Simulation summary

| compound | symmetry | measured | functional | bulk modulus B [GPa] |
|---|---|---|---|---|
| filled skutterudite Fe4LaSb12 | - | bulk modulus 88.9 GPa (polycrystal, experimental value quoted from Recknagel et al.) | revPBE | 82 |
| K2CaC2O6 | R-3m | bulk modulus 46.9 GPa (single crystal, 295 K, single-crystal and powder synchrotron XRD in a diamond anvil cell) | PET-MAD, Reuss's bound at 300 K, on a structure that the potential relaxed and DFT didn't | 42 |
| AlB2-type ScB2 | - | bulk modulus 196 GPa (powder, high-pressure X-ray diffraction) | optB86b-vdW | 195 |
| Y3Fe5O12 | Ia-3d | bulk modulus 161.5 GPa (garnet, single crystal, 296 K, from single-crystal stiffnesses) | DFT-r2SCAN | 165 |
| Al2Fe3Si3O12 garnet | - | bulk modulus 180 GPa (garnet (almandite), 298 K, isothermal, K0' set to 4.0, X-ray diffraction) | PET-OMat, Reuss's bound at 300 K, on a structure that the potential relaxed and DFT didn't | 149 |
| cubic Laves phase Al2Gd | - | bulk modulus 75.3 GPa | r2SCANh | 83 |
| Al2MgO4 spinel | - | bulk modulus 197.9 GPa (spinel, 298 K, adiabatic) | BEEF-vdW | 180 |
| ZnCr2O4 | Fd-3m | bulk modulus 183.1 GPa (spinel) | r2SCAN+D3 | 204 |
| α-CsCl | Pm-3m | bulk modulus 18.27 GPa (cesium chloride, single crystal, from stiffness constants) | BEEF-vdW | 13 |
| hcp Re | P6_3/mmc | bulk modulus 372 GPa (hcp) | revTPSS | 401 |
| YbP | Fm-3m | bulk modulus 104 GPa (295 K, synchrotron powder X-ray diffraction under pressure) | vdW-DF-cx | 72 |
| orthorhombic PbCsBr3 | - | bulk modulus 17.5 GPa (orthorhombic perovskite, 300 K, high-pressure synchrotron powder XRD) | MS2 | 19 |